Computed values

## V<sub>5</sub>Ni (P6<sub>3</sub>/mmc, #194)
MACE-MPA-0 (machine-learned potential) results
lowest optical phonon at the zone centre (negative if imaginary): 78.32 cm⁻¹

## CsCl-type RuSi (Pm-3m, #221)
GW (G0W0 from PBEsol) results
calculated band gap: 0.00 eV
expt.: RuSi (P213): band gap = 0.26 eV (electrical transport)

## GaAl<sub>4</sub>P<sub>4</sub>As (R3m, #160)
PET-OMat-S (machine-learned potential) results
energy of formation: -0.55 eV per atom

## BeZn<sub>5</sub>S<sub>5</sub>Se (P3m1, #156)
PET-OMAD-S (machine-learned potential) results
elastic constant C44: 30.21 GPa
Poisson's ratio (Hill average): 0.300
longitudinal speed of sound in a polycrystal: 5.401 km/s
transverse speed of sound in a polycrystal: 2.887 km/s
elastic Debye temperature: 360.4 K

## C<sub>18</sub>H<sub>12</sub>P<sub>4</sub> (P-1, #2)
PET-OMat-S+D3(BJ) (machine-learned potential) results
remark: without LO-TO splitting
top optical phonon: 3138 cm⁻¹

## NbSe (P6<sub>3</sub>/mmc, #194), keeping the NbS lattice
vdW-DF3-opt1 results
density of states within about 0.2 eV of the Fermi level: 0.625 states/eV per atom
mean Fermi velocity: 5.442 10⁵ m/s

## AgLaSe<sub>2</sub> (R-3m, #166)
r²SCAN results
remark: doubtful
hole mass (harmonic mean over directions): 0.538 m_e

## MgCaSTe (Amm2, #38)
r²SCAN results
energy of formation: -1.60 eV per atom

## CO<sub>2</sub> (Pbcn, #60), at p = 4.5 GPa
HSE06+D3 results
remark: without LO-TO splitting
top optical phonon: 2485 cm⁻¹
expt.: CO2 (alpha-CO2 (cubic), Pa-3): highest zone-centre phonon = 2344 cm⁻¹ (film, 65 K, infrared transmission spectroscopy)

## Mg<sub>3</sub>CdS<sub>4</sub> (P-43m, #215)
r²SCAN results
median energy of the optical transitions: 7.295 eV

## O (P4<sub>2</sub>/mnm, #136), at p = 6 GPa
sX-LDA results
remark: doubtful: the result may have an error that comes from the set-up or the analysis
onset of strong absorption (10 per μm): 9.197 eV
reflectance at 589 nm: 3.194 %
refractive index at 589 nm: 1.435
refractive index at 193 nm: 1.521
expt.: O2 (solid) at ambient pressure: refractive index = 1.25 (4 K)

## Hf<sub>2</sub>ZrW<sub>3</sub>N<sub>6</sub> (P-62m, #189)
PBEsol results
density of states within about 0.4 eV of the Fermi level: 0.212 states/eV per atom

## Fe<sub>3</sub>Ni<sub>5</sub> (R-3m, #166), at p = 7.5 GPa
r²SCAN results
density of states within about 0.2 eV of the Fermi level: 0.780 states/eV per atom
spin polarisation near the Fermi level: -65.02 %
largest spin moment on one atom: 2.866 μB

## CrRh (Pm-3m, #221)
SCAN results
calculated band gap: 0.00 eV

## ScSeS (P-1, #2)
PBEsol results
volume: 20.1 Å³ per atom

## Ti<sub>2</sub>WRuN<sub>4</sub> (P-6m2, #187)
SevenNet-l3i5 (machine-learned potential) results
energy of formation: -0.68 eV per atom

## Rb<sub>3</sub>CrTe<sub>4</sub> (I-43m, #217), -1.5% (001) biaxial strain, out-of-plane dimension fixed
SOGGA results
net moment: 0.12 μB per atom

## LiRuO<sub>3</sub> (R-3, #148)
LDA results
remark: doubtful: it includes the strain energy of another functional's geometry
energy of formation: -1.61 eV per atom

## SiSeO (P3<sub>1</sub>, #144)
DD-r²SCANH results
calculated band gap: 4.50 eV

## Pb<sub>3</sub>CdTe<sub>4</sub> (R-3m, #166), under biaxial strain of -2.4% in the (0001) plane
PBEsol results
volume: 31.0 Å³ per atom

## C<sub>6</sub>Al<sub>2</sub>Cl<sub>10</sub>N<sub>2</sub>S<sub>4</sub> (P-1, #2), at p = 2 GPa
GLLB-SC results
remark: doubtful
mean electron mass: 2.32 electron masses

## MnAu<sub>9</sub>Pt<sub>2</sub> (P4/mmm, #123)
PET-OMat-S (machine-learned potential) results
energy of formation: -0.02 eV per atom

## Co<sub>3</sub>RuNi<sub>4</sub>Si<sub>4</sub> (P-1, #2)
r²SCAN results
density: 7.946 g/cm³
mean distance to the nearest neighbour: 2.283 Å
lattice constant a: 6.282 Å
lattice constant b: 6.284 Å
lattice constant c: 7.871 Å

## Ta<sub>2</sub>W<sub>5</sub> (R-3m, #166)
EAM (force field) results
bulk modulus: 269 GPa